Formula & Space group & Functional & Result & measured \\
\hline
Mn3Rh2Ir2 & I4/mmm & DFT-PBE & largest local moment 3.10 μ_B; saturation magnetization 0.00 T; magnitude of the spin polarization at the Fermi level 0.0 %; min(E_non-FM) − EFM -382 meV per magnetic atom & - \\
BaP4 & #119 & DFT-HSE06 & computed minimum direct energy gap 1.52 eV & - \\
TaFeP & Pnma & DFT-PBE & volumetric mass density 11.68 g/cc; energy above the convex hull of competing phases -134 meV/atom; cohesive energy (E_coh) 6.37 eV/atom; total DOS at the Fermi energy 0.26 per eV per atom & - \\
MnAlO3 & #2 & r2SCAN+U & mean atomic volume 9.4 Å³/atom & - \\
orthorhombic terbium orthochromite & - & DFT-PBE & enthalpy of formation -2.79 eV/atom & - \\
KCrCl3 & #62 & DFT-PBE & computed band gap 0.00 eV & - \\
Zn4AlSbTe4 & #82 & DFT-r2SCAN & volumetric mass density 5.29 g/cc; energy above the convex hull of competing phases 41 meV/atom; cohesive energy (E_coh) 2.58 eV/atom & - \\
TlVCl3 & #62 & r2SCAN+rVV10 & mean atomic volume 24.1 Å³/atom & - \\
U3P3S & #5 & DFT-r2SCAN & enthalpy of formation -1.40 eV/atom & - \\
CeNi2Ga7 & #63 & DFT-r2SCAN & enthalpy of formation -0.44 eV/atom & - \\
La3Ni2Zn6 & #71 & DFT-PBE & mean atomic volume 20.4 Å³/atom & - \\
BPO3F2 & #9 & DFT-PBE & mean atomic volume 12.8 Å³/atom & - \\
hexagonal perovskite caesium copper trichloride & #178 & a test of r2SCAN+rVV10's magnetic order (no splitting calculated) & mean AM spin splitting at the HSE06 level 0.000 eV & - \\
AuIrF6 & #2 & DFT-r2SCAN & enthalpy of formation -1.40 eV/atom & - \\
EuRh2B2 & #139 & DFT-PBE & volumetric mass density 8.24 g/cc; energy above the convex hull of competing phases 46 meV/atom; cohesive energy (E_coh) 5.75 eV/atom; total DOS at the Fermi energy 0.46 per eV per atom & - \\
RbTl2AlF6 & #71 & DFT-HSE06 & computed minimum direct energy gap 5.84 eV & - \\
K2CoF4 (potassium tetrafluorocobaltate(II)) & #139 & r2SCAN+U & magnetic moment per atom 0.43 Bohr magnetons per atom & - \\
NiCN2 & R-3m & DFT-r2SCAN & mean atomic volume 9.8 Å³/atom & NiCN2 (P63/mmc): volume 9.98 Å³/atom (293 K, diffraction) \\
CsMoBr3 & P-6m2 & r2SCAN+rVV10 & mean atomic volume 30.5 Å³/atom & - \\
BaHgF4 & #140 & r2SCAN+rVV10 & magnetic moment per atom 0.00 Bohr magnetons per atom & - \\
RbSn3As3 & #36 & DFT-r2SCAN & mean atomic volume 32.5 Å³/atom & - \\
Zr3TiO8 & #121 & DFT-HSE06 & computed minimum direct energy gap 5.20 eV & - \\
RbPt2Sb2 & #139 & r2SCAN+rVV10 & mean atomic volume 26.9 Å³/atom & - \\
KSbF6 (potassium antimony hexafluoride) & #148 & DFT-r2SCAN & magnetic moment per atom 0.00 Bohr magnetons per atom & - \\
Yb5Pt3 & #193 & DFT-r2SCAN & magnetic moment per atom 0.00 Bohr magnetons per atom & - \\
Ca2CrCl6 & #2 & r2SCAN+rVV10 & largest local moment 3.42 μ_B; saturation magnetization 0.00 T; min(E_non-FM) − EFM -5 meV per magnetic atom & - \\
K2MgZnF6 & #123 & DFT-HSE06 & computed minimum direct energy gap 8.10 eV; volumetric mass density 3.54 g/cc; energy above the convex hull of competing phases 1 meV/atom & - \\
Ca2Bi2TeCl5 & R-3m & r2SCAN+rVV10 & enthalpy of formation -1.87 eV/atom & - \\
Y2CrTe4 & #227 & DFT-PBE & computed band gap 0.00 eV & - \\
K2AgCuO4 & Amm2 & r2SCAN+rVV10 & K0 40 GPa & - \\
CuCrF6 & R32 & r2SCAN+U & magnetic moment per atom 0.00 Bohr magnetons per atom & - \\
Ba2CaHgO4 & P4/mmm & DFT-HSE06 & computed minimum direct energy gap 2.34 eV & - \\